Computed values

crystal & space group & case & theory & remark & result & measured \\
\hline
PbSi5 & C2/m & +2% biaxial strain in the (010) plane & GGA-PBEsol & - & volume 23.3 Å³/atom & - \\
ordered Mg$_{0.5}$Cd$_{0.5}$Te & No. 160 & - & r²SCAN & without LO-TO splitting & highest zone-center phonon 250 cm-1 & - \\
ordered TiSi$_{0.875}$Ge$_{0.125}$ & No. 10 & +2.4% uniaxial strain along [100] & GGA-PBE & doubtful & energy relative to the unstrained cell 0.416 meV/atom & - \\
GeZrO$_{4}$ & No. 65 & -1% uniaxial strain along [010] & PET-MAD-S 1.6 (machine-learned potential) & - & volume 11.0 Å³/atom & unstrained GeZrO4 (I41/a): volume 10.41 Å³/atom (diffraction) \\
NbMoSe4 & - & sheet, +1.6% biaxial strain in its plane & r²SCAN & - & density of states within about 0.2 eV of the Fermi level 0.530 states/eV per atom & - \\
BiSb$_{3}$Te$_{6}$ & - & freestanding sheet & LDA & - & electron affinity 4.58 eV & - \\
ordered Si$_{0.5}$Ge$_{0.25}$Sn$_{0.25}$ & No. 8 & +0.5% biaxial strain in the (001) plane & GFN1-xTB (tight binding) & - & volume 24.8 Å³/atom & - \\
RuRh & No. 166 & -1.5% biaxial strain in the (11-20) plane & GGA-PBE & doubtful & energy relative to the unstrained cell 12.82 meV/atom & - \\
Bi$_{5}$SbSeTe$_{8}$ & - & freestanding sheet, +1% biaxial strain in its plane & MS2 & - & hole mass (harmonic mean over directions) 0.595 m_e; energy relative to the unstrained cell 1.422 meV/atom; mean in-plane stress, positive in tension 0.717 N/m & - \\
3C-GaP & - & on the lattice of AlP & GGA-PBE & doubtful & electron effective mass 0.10 m_e & GaP (F-43m): electron mass 0.25 m_e (n-type, cyclotron mass, B along [100], pulsed-field cyclotron resonance) \\
MoSTe & R3m & -0.8% biaxial strain in the (0001) plane & GW (G0W0@PBE) & - & calculated band gap 0.85 eV & - \\
β-MnO$_{2}$ & No. 136 & +2.25% uniaxial strain along [110] & GGA-PBEsol & - & lattice constant a 4.428 Å; lattice constant c 2.810 Å; density 5.241 g/cm³; mean distance to the nearest neighbour 1.869 Å; shortest distance from O to its first shell of neighbours 1.861 Å; longest distance from O to its first shell of neighbours 1.920 Å & unstrained MnO2 (pyrolusite, P42/mnm): a = 4.388, c = 2.865 Å (298 K, X-ray diffraction), density 5.06 g/cm³ (from specific gravity) \\
Cd$_{2}$CrPO$_{6}$ & No. 63 & - & PBE+U & - & formation energy -1.99 eV/atom & - \\
ZrGe$_{2}$O$_{6}$ & No. 21 & - & HSEsol & - & calculated smallest direct gap 5.743 eV & - \\
TaVCN & No. 157 & -0.75% uniaxial strain along [11-20] & GGA-PBEsol & - & volume 9.8 Å³/atom & - \\
ordered Ti$_{0.5}$Zr$_{0.5}$S$_{2}$ & No. 156 & -0.75% uniaxial strain along [11-20] & WC & doubtful: the gap is so narrow that the bands may be inverted & hole mass (harmonic mean over directions) 0.534 m_e & - \\
WS$_{2}$ & - & freestanding sheet, -2% biaxial strain in its plane & GGA-PBE & without LO-TO splitting & highest zone-center phonon 432 cm-1 & - \\
VNbSe$_{4}$ & No. 187 & - & LDA & - & magnetic moment 0.13 μB/atom & - \\
Si$_{2}$CGe & No. 115 & +2% biaxial strain in the (001) plane & LDA & - & density of states within about 0.2 eV of the Fermi level 0.145 states/eV per atom; energy relative to the unstrained cell 6.720 meV/atom; mean in-plane stress, positive in tension 3.394 GPa & - \\
CsCuCl$_{3}$ & No. 20 & +1% biaxial strain in the (001) plane, other dimensions held & BLYP+D3 & doubtful: the gap is so narrow that the bands may be inverted & electron effective mass 3.74 m_e & - \\
Pd$_{2}$Pt$_{2}$GeSi & No. 187 & - & LDA & - & density of states within about 0.2 eV of the Fermi level 0.572 states/eV per atom & - \\
TaTiO$_{4}$ & No. 65 & - & GGA-PBE & - & volume 11.4 Å³/atom & - \\
cubic PbHfO$_{3}$ & No. 221 & - & revTPSS & - & volume 14.1 Å³/atom & PbHfO3 (Pbam): volume 14.12 Å³/atom (diffraction) \\
MoSe$_{2}$ & - & freestanding sheet & GGA-PBE & - & mean in-plane Young's modulus of the sheet 103.9 N/m & - \\
rutile HfO2 & P42/mnm & -3% uniaxial strain along [100], other dimensions held & GGA-PBEsol & - & static dielectric constant 24.6 & unstrained HfO2 (phase not stated): static permittivity 25 (298 K) \\
Si2GeO6 & C2 & +2.4% biaxial strain in the (001) plane & PET-OMat-S (machine-learned potential) & - & volume 14.2 Å³/atom & - \\
BaSb$_{2}$ & No. 11 & -1.2% uniaxial strain along [001] & PET-MAD-S 1.6 (machine-learned potential) & doubtful: it relaxed to a cell whose proportions differ from the given one's by over 8% & volume 36.0 Å³/atom & - \\
Cd3SSeTe & P3m1 & +1.5% biaxial strain in the (0001) plane & Stillinger-Weber (force field) & - & volume 29.2 Å³/atom & - \\
MgCd$_{2}$ZnO$_{4}$ & No. 156 & - & GGA-PBE & - & volume 14.5 Å³/atom & - \\
ordered Ga$_{0.6}$Al$_{0.4}$P & No. 160 & - & GGA-PBEsol & - & electron effective mass 0.36 m_e & - \\
Sn$_{4}$C$_{3}$Ge & No. 160 & - & r²SCAN+rVV10 & - & volume 18.7 Å³/atom & - \\
Ba$_{3}$HfTi$_{2}$O$_{9}$ & No. 99 & -1% uniaxial strain along [001] & r²SCAN+rVV10 & doubtful & volume 13.2 Å³/atom & - \\